Calculated properties

N6Sb4Se [Pnnm] by HSE06 -> theoretical band gap 1.18 eV
Cu4ZnCdAl2Te8 [Amm2] by vdW-DF2 -> theoretical band gap 0.00 eV
niobia (Nb2O5) [Pmma] by HSE06 -> theoretical band gap 2.70 eV; vs experimental value: Nb2O5 (amorphous): band gap = 3.4 eV
Hf3PtSb2Zr3 [P-62m], (0001) plane strained biaxially by +1% by PBEsol -> theoretical band gap 0.00 eV
GaAlSe3 [Cmc21], -1% uniaxial strain along [001] by HSE06+D3(BJ) -> theoretical band gap 1.79 eV
In4SnTe4 [Pa-3] by HSEsol -> theoretical band gap 1.22 eV
ScNbBi [I4/mmm] by PBEsol+DMFT -> theoretical band gap 0.00 eV
NbO8Ru3 [C2/m], (001) plane strained biaxially by +2% by AM05 -> theoretical band gap 0.00 eV
Ni4AgPdSn8 [C2/m] by vdW-DF-cx -> theoretical band gap 0.00 eV
AgScTe2 [P3m1] by DD-RSH-CAM+SOC -> theoretical band gap 1.11 eV
Ba4Mg3Zn [P4/mmm], +2.4% biaxial strain in (001), no Poisson relaxation by r²SCAN+SOC -> theoretical band gap 0.00 eV
Hf2PdSi2 [C2/m] by PBEsol -> theoretical band gap 0.00 eV
Cl10H6Pb4Si4 [P-1] by HSE06+D3 -> theoretical band gap 3.14 eV
CdZn3O4 [R-3m], -2% biaxial strain in the (0001) plane by PBEsol -> theoretical band gap 0.26 eV; vs experimental value: CdZn3O4 (alloy, P63mc): band gap = 2.46 eV (film, near-band-edge luminescence)
BiSiTe3 [R-3] by r²SCAN -> theoretical band gap 1.13 eV; vs experimental value: band gap = 0.25 eV (infrared absorption edge)
gallium sesquisulfide (Ga2S3) [Cm], ε_[001] = +1.6%, uniaxial by r²SCANh -> theoretical band gap 2.56 eV; vs experimental value: unstrained Ga2S3 (Cc): band gap = 3.2 eV
InNb2Sn3 [Fdd2] by HISS+SOC -> theoretical band gap 0.00 eV
Mn2MoS2Se4 [P3m1] by PBEsol+DMFT -> theoretical band gap 0.00 eV
NiPdSi [P4/nmm] by TPSS -> theoretical band gap 0.00 eV
Ta4AuC2Bi [P-6m2] by PBEsol -> theoretical band gap 0.00 eV
NbMoRuIr5 [Pmm2] by HSE06 -> theoretical band gap 0.00 eV
MnCuZn6 [P4/mmm], +1% biaxial strain in the (001) plane by r²SCAN -> theoretical band gap 0.00 eV
HgCd6S7 [R3m] by HSE06 -> theoretical band gap 1.64 eV
Co2Ni2PdPt5 [P2/m], ε_[100] = +2%, uniaxial by r²SCAN+rVV10 -> theoretical band gap 0.00 eV